Calculated properties

- RbNaMg2H6 (rubidium sodium magnesium hydride) (space group P4/mmm): r²SCAN density 2.16 g/cm³, cohesive energy 2.22 eV/atom
- CsSiN2H (space group C2/c): r²SCAN+rVV10 calculated least direct gap 2.98 eV
- CsCaAl4Ge4 (cesium calcium aluminum germanide) (space group P4/mmm): GGA-PBE volume 24 Å³/atom
- defect chalcopyrite cadmium thiogallate (space group I-4): r²SCAN net moment 0.0 μB/atom
- C11b PdTi2, (103) face: r²SCAN+rVV10 surface energy 2.2 J/m2
- Cs5ScTh(AsO4)4 (space group P3m1): r²SCAN energy of formation -2.2 eV/atom
- C1b PtMnSb: r²SCAN energy of formation -0.6 eV/atom
- SrZnF4 (strontium zinc fluoride) (space group I41/a), ion: Mn2+, site: Sr: r²SCAN+U, scaled to measurement energy of Mn²⁺'s emission from r2SCAN+U 2.47 eV
- Li8HgCd3Cl16 (space group C2/m): r²SCAN+rVV10 volume 21 Å³/atom
- Mg2Zr5C3N3 (space group R3m): r²SCAN energy of formation -1.2 eV/atom
- HfO2: polar orthorhombic HfO2 with 1 Al and 3 H added, and 1 Hf removed, structure 379fcd: our DFT code (PBEsol) energy from the start -0.29 eV
- BCl2(OCH2CF3), 150 °C: B3LYP-D3(BJ) saddle energy on oxide 0.34 eV, reaction energy on oxide -0.69 eV
- SrSn2S3 (strontium tin sulfide) (space group I4/mmm): r²SCAN density 4.53 g/cm³, cohesive energy 3.93 eV/atom
- CuAlO2 grown in a hydrogen ambient (10^−0.5 bar, 1100 °C, anion share 0.6, Cu share 1) with Mg at a doping level of 10^20.7 cm⁻³ and given a post-growth anneal at 550 °C: VASP (PBEsol) (remark: hydrogen from H2 or its compound with the anion, whichever gives it the lower chemical potential; in holes, at the solubility limit) log10 of the doping limit per cm³ 20.71
- Pb2TlO2Br3 (space group C2/m), (110) face: optB86b-vdW surface energy 0.4 J/m2
- MoRuAs2 (molybdenum ruthenium arsenide) (space group P21/m): r²SCAN net moment 0.0 μB/atom
- KCd2Zn2P3 (space group R-3m): r²SCAN density 4.51 g/cm³, energy above competing phases -6 meV/atom, cohesive energy 2.38 eV/atom
- AlN with 1% GaN, doped with 10^15.8 cm⁻³ Mg, grown at 1250 °C with anion share 0.9: VASP (PBEsol with hybrid band edges) acceptor level 1.21 eV
- BaTh2Si6 (barium thorium silicide) (space group P6/mmm), (10-12) face: r²SCAN+rVV10 work function 3.7 eV
- Na3LiMo2O8 (sodium lithium molybdenum oxide) (space group C2/c): DD-r²SCANH with spin-orbit coupling excess of the least direct gap over the band gap by DD-r2SCANH 0.00 eV
- Cu2ScGeSi (space group P4/nmm): r²SCAN volume 15 Å³/atom
- LaScSi (lanthanum scandium silicide) (space group I4/mmm): r²SCAN density 4.56 g/cm³, energy above competing phases -27 meV/atom, cohesive energy 4.91 eV/atom, states at Fermi level 0.55 per eV per atom
- TmBiS3 (thulium bismuth sulfide) (space group R-3): HSE (remark: 4f levels left out) calculated band gap 2.4 eV
- UScSi (space group P4/nmm): r²SCAN (remark: the magnetic order is undecided) largest atomic moment 0.84 μB, magnetisation 0.00 T, size of the spin polarisation at Fermi level 0.0 %, lead of parallel spins over the best other order -2.2 meV per magnetic atom
- LaNiSb2 (lanthanum nickel antimonide) (space group P4/nmm): r²SCAN volume 25 Å³/atom
- RbAsO3 (space group R-3): r²SCAN+rVV10 net moment 0.0 μB/atom
- La2Ru intermetallic (space group I4/mcm): GGA-PBE energy of formation -0.2 eV/atom
- c-GaN with 10^16.5 cm⁻³ of Mg incorporated during growth (1200 °C, anion share 1, 10^0 bar hydrogen) and a subsequent anneal at 900 °C: VASP (PBEsol with hybrid band edges) (remark: hydrogen from H2 or its compound with the anion, whichever gives it the lower chemical potential) acceptor level 0.127 eV
- C15 Ir2Sc (space group Fd-3m): r²SCAN volume 17 Å³/atom; vs measured: volume 16.53 Å³/atom (diffraction)
- KAuF4 (potassium tetrafluoroaurate) (space group I4/mcm): r²SCAN net moment 0.0 μB/atom
- SrBe3O4 (strontium beryllium oxide) (space group P-62c): r²SCAN+rVV10 net moment 0.0 μB/atom
- ThGeTe (space group I4/mmm): r²SCAN+rVV10 density 8.83 g/cm³, cohesive energy 5.48 eV/atom, states at Fermi level 0.197 per eV per atom; vs measured: ThGeTe (tetragonal): density 8.97 g/cm³ (powder, X-ray density)